Calculated properties

Calculations on SrFe2Se4 [I4/m] with r2SCAN meta-GGA yield a theoretical least direct gap of 1.39 eV.
Calculations on potassium lutetium tetrafluoride [P21/m] with HSE06 hybrid DFT yield a theoretical least direct gap of 9.41 eV.
Calculations on CsHO3Si [Cc] with HSE06 hybrid DFT yield a theoretical least direct gap of 6.54 eV.
With HSE06 hybrid DFT, we obtain for Cl3P6Sb [P31m] a theoretical least direct gap of 2.03 eV.
With HSE06 hybrid DFT, we obtain for ZrS3 [P21/m] a theoretical least direct gap of 2.03 eV. Experiment gives it a smallest direct gap of 2.57 eV (ZrSe3 type, single crystal, E perpendicular to b, optical absorption).
Calculations on GaInNa2Te4 [I-42m] with HSEsol yield a theoretical least direct gap of 1.23 eV, a theoretical band gap with spin-orbit coupling of 0.96 eV, a density of 5.29 g/cm³ and an energy above competing phases of 1 meV/atom.
With HSE06 hybrid DFT, we obtain for ordered Rb0.5Na1.5O [P4/nmm] a theoretical least direct gap of 3.14 eV.
Calculations on Hg2ZnTe2Cl2 [I212121] with HSE06 hybrid DFT yield a theoretical least direct gap of 2.42 eV.
With r2SCAN+rVV10, we obtain for cesium nitrite [P3121] a theoretical least direct gap of 3.00 eV.
With HSE06 hybrid DFT, we obtain for NaBiO3 [R3c] a theoretical least direct gap of 1.40 eV.
Calculations on potassium hexafluorotantalate [P42/mcm] with HSE06 hybrid DFT yield a theoretical least direct gap of 8.65 eV.
Calculations on CoSe2Zn [P-4m2] with r2SCAN meta-GGA yield a theoretical least direct gap of 1.06 eV.
Calculations on KAl(SO4)2 [P-3] with HSE06 hybrid DFT yield a theoretical least direct gap of 8.07 eV, a density of 2.68 g/cm³ and an energy above competing phases of -35 meV/atom. Experiment gives KAl(SO4)2 (P321) a density of 2.75 g/cm³.
With HSE06 hybrid DFT, we obtain for InNa5O4 [P-4m2] a theoretical least direct gap of 3.22 eV.
With r2SCAN+U, we obtain for Rb2MnO3 [C2/c] a theoretical least direct gap of 2.71 eV.
Calculations on Ag3C6CdN6Rb [P312] with HSE06 hybrid DFT yield a theoretical least direct gap of 3.77 eV.
Calculations on Co2Li2O12S3 [P1] with r2SCAN+U yield a theoretical least direct gap of 3.97 eV.
Calculations on ScAl3C2O2 [P3m1] with HSE06 hybrid DFT yield a theoretical least direct gap of 2.34 eV.
Calculations on Ag2SnTe2 [P-3m1] with HSE06 hybrid DFT yield a theoretical least direct gap of 1.12 eV.
With HSE06 hybrid DFT, we obtain for IrO4V [Cmcm] a theoretical least direct gap of 1.95 eV.
Calculations on CdHg2Se4Zn [I-42m] with HSE06 hybrid DFT yield a theoretical least direct gap of 0.78 eV.
With HSE06 hybrid DFT, we obtain for Cl8SiTa [Pm] a theoretical least direct gap of 2.30 eV.
Calculations on La2MgO4 [Cmce] with HSE06 hybrid DFT yield a theoretical least direct gap of 4.67 eV.
Calculations on BaSrTiO4 [Cmcm] with HSE06 hybrid DFT yield a theoretical least direct gap of 5.26 eV.
Calculations on BiCoF6 [P-1] with r2SCAN+U yield a theoretical least direct gap of 1.91 eV.
Calculations on BiI6Li2Y [P21/m] with HSE06 hybrid DFT yield a theoretical least direct gap of 1.68 eV.
Calculations on zabuyelite (Li2CO3) [C2/c] with HSE06 hybrid DFT yield a theoretical least direct gap of 7.33 eV. In experiments on it, the optical gap is 7.5 eV (roughly, between 7.1 and 7.6 eV by the onset's assumed shape, at 295 K, by reflection electron energy loss spectroscopy).
With HSE06 hybrid DFT, we obtain for AsCu3S4 [I-42m] a theoretical least direct gap of 1.26 eV and a density of 4.43 g/cm³. Measurements on it find a band gap of 1.2 eV and a density of 4.4 g/cm³ (luzonite, specific gravity of mineral).
Calculations on Ag2GeHgSe4 [Pmn21] with HSE06 hybrid DFT yield a theoretical least direct gap of 0.58 eV.
With HSE06 hybrid DFT, we obtain for H2I3OP [Cm] a theoretical least direct gap of 2.59 eV.
Calculations on chalcopyrite lithium indium telluride with HSE06 hybrid DFT yield a theoretical least direct gap of 2.29 eV, a theoretical band gap with spin-orbit coupling of 2.00 eV, a density of 4.72 g/cm³ and an energy above competing phases of -44 meV/atom. As measured, it has a band gap of 1.5 eV (tetragonal, direct) and a density of 4.87 g/cm³ (tetragonal).
With HSE06 hybrid DFT, we obtain for Mg3SnTaN5 [C2/m] a theoretical least direct gap of 2.50 eV.